Computed values

- tetragonal ZrP2 [P4/nmm, No. 129]: r²SCAN volume 17 Å³/atom; vs experiment: ZrP2 (Pnma): volume = 16.69 Å³/atom (diffraction)
- monoclinic Y4BiSeS2 [P2/m, No. 10]: r²SCAN volume 24 Å³/atom
- Tl5PaS4 [C2/m]: r2SCAN+rVV10 volume 28 Å³/atom
- monoclinic CaCu3Si2 [C2/m, No. 12]: r²SCAN volume 16 Å³/atom